r2SCAN gives a selenium atom occupying a tellurium lattice site in Al2GeTe (I-42d) (1 in 10) a computed widest band gap in the vicinity of the Fermi level of 1.369 eV and a computed energy gap between occupied and unoccupied states of 1.369 eV. HSE06 gives a phosphorus atom occupying a sulfur lattice site (site 2 of 3) in ordered ZnS0.375Se0.25Te0.375 (Pm) (1 in 6) a computed widest band gap in the vicinity of the Fermi level of 1.887 eV and a computed energy gap between occupied and unoccupied states of 0.000 eV. mBJ predicts that a selenium atom occupying a germanium lattice site in Y2GeO5 (C2/c) (1 in 4) has a computed widest band gap in the vicinity of the Fermi level of 4.887 eV and a computed energy gap between occupied and unoccupied states of 4.887 eV. LDA gives RbKAuSb (P2_1/m) a computed widest band gap in the vicinity of the Fermi level of 0.803 eV and a computed energy gap between occupied and unoccupied states of 0.803 eV. r²SCAN+rVV10 predicts that a cadmium atom occupying an indium lattice site in ordered In0.5Ga0.5Se0.5Te0.5 (P6_3mc) (1 in 8) (remark: doubtful: the moment doesn't fit the electron count, so bands are partly filled on this k-mesh) has a computed widest band gap in the vicinity of the Fermi level of 0.625 eV and a computed energy gap between occupied and unoccupied states of 0.000 eV. HSE06 predicts that Nb substituting for Sc in zircon-type ScVO4 (I41/amd) (1 in 6) has a computed widest band gap in the vicinity of the Fermi level of 3.626 eV and a computed energy gap between occupied and unoccupied states of 0.371 eV. In the lab, undoped ScVO4 (I41/amd) shows an optical gap of 3.49 eV (77 K, lowest band of the luminescence excitation spectrum). PBEsol predicts that KNaBi2Ti4O12 (Amm2) has a computed widest band gap in the vicinity of the Fermi level of 2.426 eV and a computed energy gap between occupied and unoccupied states of 2.426 eV. SCAN0 gives a tantalum atom occupying a bismuth lattice site in trirutile MgBi2O6 (1 in 8) a computed widest band gap in the vicinity of the Fermi level of 2.268 eV and a computed energy gap between occupied and unoccupied states of 2.268 eV. Experimentally, undoped MgBi2O6 (trirutile, P42/mnm) has a band gap of 1.61 eV.